DFT results

Within PBEsol, Al₂GaN₃ (P3m1) (uniaxial [0001] strain of +2%) is found to have an atomic volume of 10.9 Å³/atom. ordered Si₀.₅Sn₀.₅ (Ama2) was studied in LDA, where its atomic volume equals 25.8 Å³/atom. ordered GaP₀.₅As₀.₅ (P3m1) (4.5 GPa) was studied in PBE+D3(BJ), where its atomic volume equals 20.7 Å³/atom. Within non-SCC DFTB (tight binding), low cristobalite (O₂Si) ((100) in-plane biaxial strain of +1%) is found to have an atomic volume of 13.8 Å³/atom. Measurements on unstrained O2Si (P41212) find a volume of 14.40 Å³/atom (338 K, diffraction). GaVCGe (P3m1) was studied in PBE, where its atomic volume equals 16.1 Å³/atom. Within PET-OMAD-S+D3(BJ) (machine-learned potential), monoclinic CNa₂O₃ ((010) in-plane biaxial strain of +1%) is found to have an atomic volume of 11.2 Å³/atom. In experiments on unstrained CNa2O3 (C2/m), the volume is 11.39 Å³/atom (110 K, diffraction). CuBiSe2 (R3m) was studied in LDA, where its atomic volume equals 25.4 Å³/atom. ordered W₀.₅Mo₀.₅O₃ (Cmm2) (uniaxial [001] strain of +3%) was studied in PET-OMAD-S (machine-learned potential), where its atomic volume equals 14.1 Å³/atom. CsCl-type CuZr ((111) in-plane biaxial strain of -1%) was studied in EAM (force field), where its atomic volume equals 16.5 Å³/atom. BiNbO₆Pb₂ (Amm2) was studied in PBEsol, where its atomic volume equals 16.8 Å³/atom. CuAu-ordered CuInSe₂ ((001) in-plane biaxial strain of +1%) was studied in PBEsol+D3, where its atomic volume equals 24.1 Å³/atom. In experiments on unstrained CuInSe2 (I-42d), the volume is 24.30 Å³/atom (293 K, diffraction). F₆FeK₂Li (P3̄m1) was studied in PBE, where its atomic volume equals 15.0 Å³/atom. K₂Se₄SiZn (I4̄) was studied in PBE, where its atomic volume equals 29.2 Å³/atom. ordered Sr₀.₅Ca₀.₅SnO₃ (Imm2) was studied in PBE+U, where its atomic volume equals 13.7 Å³/atom. Within PET-OMat-S+D3(BJ) (machine-learned potential), HfO₈SiZr₂ (C2/m) (uniaxial [100] strain of -3%) is found to have an atomic volume of 11.3 Å³/atom. Within PBE, Cd2SnGeO6 (R3) is found to have an atomic volume of 12.7 Å³/atom.